PdCd<sub>2</sub>Cu<sub>2</sub>Au<sub>2</sub> in Pmm2, orthorhombic (SL with (m, n) = (1, 1)) was studied in PET-MAD-S 1.6 (machine-learned potential), where its formation energy per atom equals -0.09 eV per atom.
Within DFT (LDA), HfTiO in P2/c, monoclinic (SL with (m, n) = (2, 2)) (remark: doubtful: it includes the strain energy of another functional's geometry) is found to have a formation energy per atom of -2.02 eV per atom.
Mo in Im-3m was studied in DFT-HSE06, where its V/N equals 15.4 A^3/atom. In experiments on Mo (Im-3m), the volume is 15.58 Å³/atom (diffraction).
Within MACE-MPA-0 (machine-learned potential), Ta<sub>8</sub>MnFeP<sub>2</sub> in P422, tetragonal (SL with (m, n) = (1, 1)) is found to have a formation energy per atom of -0.41 eV per atom.